First-principles data

When LiBaB9O15 (R-3c) is calculated with r²SCAN+rVV10, the unit-cell parameter a is 10.949 Å and the length of lattice vector c is 17.022 Å. As measured, it has a = 10.982, c = 17.067 Å (diffraction).
When CsCl-type CsAu (Pm-3m) is calculated with HSE06, the unit-cell parameter a is 4.382 Å. As measured, it has a = 4.262 Å (diffraction).
We ran GLLB-SC on Te3 Tl2 (Cc) (using the r2SCAN-rVV10 relaxed structure) and found that its computed minimum vertical gap between the valence and conduction bands is 1.13 eV. Measurements on Te3 Tl2 (C2/c) find a band gap of 0.68 eV.
When rock-salt PbSe is calculated with vdW-DF-cx, the formation energy from the elements is -0.5 eV per atom. Experiment gives it a formation enthalpy of -102.9 kJ/mol (298 K).
We ran optB88-vdW on cubic perovskite BaIrO<sub>3</sub> and found that its spin magnetic moment μ<sub>S</sub> on the iridium atom is 0.00 μB.
When berndtite (SnS<sub>2</sub>) (P-3m1) is calculated with r2SCAN (remark: the highest polar mode's), the Γ-point TO mode frequency is 345 cm^-1.
When As1 K1 Se2 (Cc) is calculated with PBEsol, the formation energy from the elements is -0.6 eV per atom.
When rock-salt CeS is calculated with PET-OMat, Reuss's bound at 300 K, on a structure that the potential relaxed and DFT didn't, the compression modulus is 70 GPa. In experiments on it, the bulk modulus is 82 GPa (powder, isothermal, static compression).